Simulation summary

A nanosheet of 3R graphite (carbon) (4 layers) was studied in rVV10, where its work function equals 4.33 eV. In experiments on C (graphene, P63/mmc), the work function is 4.39 eV (monolayer, threshold X-PEEM).

Within r2SCAN+rVV10, a Ti2CN(10-10) slab in R-3m (4.4 Å film) is found to have a work function of 4.37 eV.

a B2 WMo(110) slab (4.5 Å film) was studied in PBE, where its work function equals 4.46 eV.

Within r2SCAN, a (110) film of Cu (about 9 Å thick) is found to have a work function of 4.35 eV.